First-principles data

Ba3SiI2 (Immm) by DFT (PBEsol) -> volume 41.2 Å³ per atom [expt.: Ba3SiI2 (Fddd): volume = 43.50 Å³/atom (diffraction)]
Mg2AuInS4 (I-42m), +2% biaxial strain in the (001) plane by DFT (PBEsol) -> volume 23.1 Å³ per atom
Sr2Pt4SnGeSi2 (P-4m2), 4 GPa by DFT (r2SCAN) -> volume 19.1 Å³ per atom
Mg5Zr3 (I4/mmm), -3% (001) biaxial strain by DFT (r2SCAN) -> volume 21.6 Å³ per atom
1T-TaTe2 (P-3m1) by optB88-vdW -> volume 27.8 Å³ per atom [expt.: TaTe2 (C2/m): volume = 26.32 Å³/atom (diffraction)]
Pb4Hg2Se5Te (P-3m1) by r2SCAN+SOC -> volume 28.0 Å³ per atom
Mg2ZrCu (I4/mmm) by DFT (r2SCAN) -> volume 19.1 Å³ per atom
Ba2FeTaO6 (Fm-3m), P4/mmm ordered phase, 100% dissimilar pairs by DFT (r2SCAN) (remark: not the ground state) -> volume 13.4 Å³ per atom
Li4NCl (R-3m), -1.5% (10-10) biaxial strain by optB88-vdW -> volume 12.2 Å³ per atom
CuAg6Sb2 (P-62m) by PET-OMat-S (machine-learned potential) -> volume 20.1 Å³ per atom
SrPb4Se4S (Immm), -2% (100) biaxial strain by hybrid DFT (HSE06) -> volume 28.4 Å³ per atom
KNaTl2Cl8 (I-4) by DFT (PBEsol) -> volume 28.1 Å³ per atom